When Pt2Mo (Immm) is measured, the volume is 15.06 Å³/atom (diffraction). When Pt2Mo (#71) is calculated with HSE06, the V/N is 14.9 A^3/atom.
When CdVF6 (Fm-3m) (spins alternating (111) planes) is calculated with PBEsol, the V/N is 16.6 A^3/atom.
When InNb2Ti (#131) is calculated with PBEsol, the V/N is 18.0 A^3/atom.
When unstrained ScSmSi (I4/mmm) is measured, the volume is 23.48 Å³/atom (diffraction). We ran PBEsol on ScSmSi (#139) (+2.4% biaxial strain parallel to (100)) and found that its V/N is 24.2 A^3/atom.
We ran PBEsol on GaRh5P (#123) and found that its V/N is 13.7 A^3/atom.
We ran SevenNet-l3i5 (machine-learned potential) on W5CoRu5Pt (Imm2) and found that its V/N is 14.8 A^3/atom.
We ran PET-OMAD-S (machine-learned potential) on La4Mg3Ge (#123) (+0.5% biaxial strain parallel to (110)) and found that its V/N is 28.8 A^3/atom.
We ran MACE-MPA-0+D3(BJ) (machine-learned potential) on SbS2 (#12) and found that its V/N is 22.9 A^3/atom.
When ordered As2Te1.5S1.5 (#8) (+2.4% biaxial strain parallel to (001)) is calculated with MACE-MPA-0+D3(BJ) (machine-learned potential), the V/N is 25.9 A^3/atom.
We ran PBEsol on PdIn5 (P4/mmm) (+0.75% uniaxial strain along [110]) and found that its V/N is 24.7 A^3/atom.
We ran PBEsol on Zn4Cu3Mn (#123) (-0.75% biaxial strain parallel to (100)) and found that its V/N is 12.3 A^3/atom.
We ran MACE-MPA-0 (machine-learned potential) on CsRb2AsO4 (I-42m) and found that its V/N is 23.1 A^3/atom.
We ran PBEsol on Al3Cu6Eu2Ba (#12) (+1.2% biaxial strain parallel to (010)) and found that its V/N is 20.6 A^3/atom.
We ran PET-MAD-S 1.6 (machine-learned potential) on Ta3W2Mo (Cmmm) and found that its V/N is 16.8 A^3/atom.
We ran PBEsol on MoCo2Ni (P4/mmm) and found that its V/N is 11.2 A^3/atom.
We ran LDA on SnSTe (P21/m) and found that its V/N is 26.2 A^3/atom.
When AgNb8 (#139) is calculated with vdW-DF2, the V/N is 19.3 A^3/atom.
In the lab, Cu2O (Pn-3m) shows a volume of 12.97 Å³/atom (diffraction). When Cu2O (Pn-3m) is calculated with r2SCAN, the V/N is 12.8 A^3/atom.
We ran PBEsol on MoAlO2 (R-3m) (at 16 GPa) and found that its V/N is 10.2 A^3/atom.
When Ni6PtCoSi8 (#6) is calculated with PET-OMat-S (machine-learned potential), the V/N is 12.5 A^3/atom.
When AlPrBaO4 (#42) is calculated with PBEsol, the V/N is 13.0 A^3/atom.
When PbSi2Ge3 (#20) is calculated with PBEsol, the V/N is 24.1 A^3/atom.
We ran MACE-MPA-0 (machine-learned potential) on Sc3InN4 (C2/c) (+3% biaxial strain in the (001) plane) and found that its V/N is 12.3 A^3/atom.
Measurements on unstrained ZnLu (Pm-3m) find a volume of 21.27 Å³/atom (diffraction). When B2 ZnLu (#221) (-1.6% biaxial strain parallel to (001)) is calculated with rev-vdW-DF2, the V/N is 20.5 A^3/atom.